How well do first-principles methods describe CsNd2Ag3Te5 (Cmcm)?

Volume. Calculations give 31.89 Å³/atom with r2SCAN+rVV10. Experiment gives 31.85 Å³/atom (293 K, diffraction).